DFT results

WC gives HfPd2Ag in P4/mmm an electronic DOS in a window of about ±0.2 eV centered on the Fermi energy of 0.322 states/eV per atom and a ⟨v_F⟩ of 6.601 10⁵ m/s.
vdW-DF3-opt2 gives the HgNaRb2F6(100) surface in I4/m (d_slab = 9.2 Å) an electronic DOS in a window of about ±0.2 eV centered on the Fermi energy of 0.935 states/eV per atom.
PBEsol predicts that the Cu5Ag(010) surface in Amm2 (d_slab = 7.9 Å) has an electronic DOS in a window of about ±0.2 eV centered on the Fermi energy of 0.352 states/eV per atom.
HSE06 predicts that the Nb2HfGe(001) surface in Cmcm (d_slab = 8.1 Å) has an electronic DOS in a window of about ±0.2 eV centered on the Fermi energy of 0.716 states/eV per atom.
SOGGA predicts that the CuNiPdLa2(010) surface in P2_1/m (d_slab = 8.3 Å) has an electronic DOS in a window of about ±0.2 eV centered on the Fermi energy of 0.764 states/eV per atom.
TM predicts that Ti2HfScSb2 in I4mm has an electronic DOS in a window of about ±0.2 eV centered on the Fermi energy of 0.800 states/eV per atom.
vdW-DF-cx gives CoRuMgSi in F-43m an electronic DOS in a window of about ±0.2 eV centered on the Fermi energy of 0.582 states/eV per atom and a ⟨v_F⟩ of 4.311 10⁵ m/s.
r2SCAN+D3(BJ)-ATM predicts that the AlCuIrTi(110) surface in F-43m (d_slab = 6.4 Å) has an electronic DOS in a window of about ±0.2 eV centered on the Fermi energy of 0.711 states/eV per atom.
HSE06 gives the Zn4AgSr5(101) surface in P4/mmm (d_slab = 11.2 Å) an electronic DOS in a window of about ±0.2 eV centered on the Fermi energy of 0.601 states/eV per atom.
LDA gives hcp Co an electronic DOS in a window of about ±0.2 eV centered on the Fermi energy of 0.898 states/eV per atom, a spin polarization near E_F of -46.42 %, a highest spin moment of any atom of 1.554 Bohr magnetons, an E_MCA (positive: easy axis, negative: easy plane) of -0.012 meV per atom, a magnetocrystalline anisotropy constant K (K > 0 for an easy axis) of -0.196 MJ/m³ and an orbital contribution to the magnetic moment of the most magnetic element of 0.063 Bohr magnetons. In experiments on it, the ordered moment is 1.71 μB (powder, for Co) and the magnetic anisotropy constant is 0.41 MJ/m³ (hcp, K1, uniaxial).
LDA predicts that the Ru3Cr(0001) surface in P6_3/mmc (d_slab = 4.2 Å) has an electronic DOS in a window of about ±0.2 eV centered on the Fermi energy of 1.163 states/eV per atom.
WC gives a (0001) film of Ga2PAs (about 13 Å thick, with Al for the outermost Ga) an electronic DOS in a window of about ±0.2 eV centered on the Fermi energy of 0.621 states/eV per atom.